First-principles data

* BaSrZr2O6 (P4/mmm, No. 123), external pressure of 4.5 GPa: DFT-r2SCAN lattice constant a 5.860 Å, lattice constant c 4.141 Å, density 5.879 g/cm³, mean distance to the nearest neighbour 2.241 Å
* Cu6SnGe (Pmm2, No. 25): DFT-PBE lattice constant a 4.284 Å, lattice constant b 5.538 Å, lattice constant c 4.670 Å, density 8.584 g/cm³, mean distance to the nearest neighbour 2.630 Å
* Hf2Ti3N5 (Immm, No. 71): DFT-PBEsol lattice constant a 3.067 Å, lattice constant b 4.348 Å, lattice constant c 15.30 Å, density 9.290 g/cm³, mean distance to the nearest neighbour 2.136 Å, shortest distance from Hf to its first shell of neighbours 2.172 Å
* CaMnTe2 (C2/m, No. 12), uniaxial strain ε = -2.25% along [010]: DFT-PBE lattice constant a 7.556 Å, lattice constant b 4.210 Å, lattice constant c 7.529 Å, density 5.149 g/cm³, mean distance to the nearest neighbour 2.971 Å, shortest distance from Mn to its first shell of neighbours 2.908 Å
* cubic perovskite potassium manganese fluoride: DFT-PBEsol lattice constant a 4.182 Å, density 3.428 g/cm³, mean distance to the nearest neighbour 2.264 Å, shortest distance from K to its first shell of neighbours 2.957 Å, longest distance from K to its first shell of neighbours 2.957 Å [experimental value: a = 4.19 Å, density 3.409 g/cm³ (cubic perovskite, 298 K, X-ray density)]
* Sr2HfTiO6 (I4/m, No. 87): DFT-PBEsol lattice constant a 5.598 Å, lattice constant c 8.046 Å, density 6.555 g/cm³, mean distance to the nearest neighbour 2.096 Å
* Ag (silver) (C2/m, No. 12), +2.4% (001) biaxial strain: DFT-PBE lattice constant a 4.211 Å, lattice constant b 4.269 Å, lattice constant c 2.893 Å, density 9.976 g/cm³, mean distance to the nearest neighbour 2.893 Å, shortest distance from Ag to its first shell of neighbours 2.893 Å [experimental value: unstrained Ag (phase not stated): density 10.5 g/cm³ (293 K, cubic)]
* Hf3TiO8 (Cmmm, No. 65): DFT-PBE lattice constant a 7.107 Å, lattice constant b 10.07 Å, lattice constant c 3.570 Å, density 9.243 g/cm³, mean distance to the nearest neighbour 2.154 Å
* GeSi5N8 (Pm, No. 6): DFT-PBEsol lattice constant a 7.677 Å, lattice constant b 2.938 Å, lattice constant c 7.701 Å, density 3.581 g/cm³, mean distance to the nearest neighbour 1.742 Å, β of the conventional cell 119.8 °
* perovskite-type rubidium niobate (Amm2, No. 38), uniaxial strain ε = +1.2% along [001]: DFT-PBEsol lattice constant a 3.971 Å, lattice constant b 5.801 Å, lattice constant c 5.890 Å, density 5.541 g/cm³, longest distance from O to its first shell of neighbours 2.001 Å, mean transverse strain -0.105 % [experimental value: RbNbO3 (Amm2): a = 3.991, b = 5.822, c = 5.864 Å (300 K, diffraction, on the paper's own axes)]
* Nb3MoCo12 (P4/mmm, No. 123): DFT-PBE lattice constant a 7.238 Å, lattice constant c 3.615 Å, density 9.486 g/cm³, mean distance to the nearest neighbour 2.533 Å
* LiBaF3 (Pm-3m): DFT-PBE lattice constant a 4.030 Å, density 5.106 g/cm³, mean distance to the nearest neighbour 2.182 Å [experimental value: a = 3.995 Å (perovskite), density 5.2 g/cm³]
* Ni4AgCuSn2 (R-3m): DFT-PBEsol lattice constant a 4.231 Å, lattice constant c 20.85 Å, density 9.918 g/cm³, mean distance to the nearest neighbour 2.533 Å, shortest distance from Sn to its first shell of neighbours 2.537 Å, longest distance from Sn to its first shell of neighbours 3.000 Å
* Ag4Cu3Al (Pmm2, No. 25), +1% (100) biaxial strain: DFT-r2SCAN lattice constant a 2.818 Å, lattice constant b 8.940 Å, lattice constant c 4.767 Å, density 8.976 g/cm³, mean distance to the nearest neighbour 2.651 Å, shortest distance from Ag to its first shell of neighbours 2.672 Å
* GeSb2Se4, sheet: rev-vdW-DF2 lattice constant a 3.983 Å, mean distance to the nearest neighbour 2.778 Å, height between the outermost atoms 10.54 Å
* TiVMnFe (P4mm, No. 99): DFT-PBEsol lattice constant a 2.872 Å, lattice constant c 5.771 Å, density 7.312 g/cm³, mean distance to the nearest neighbour 2.470 Å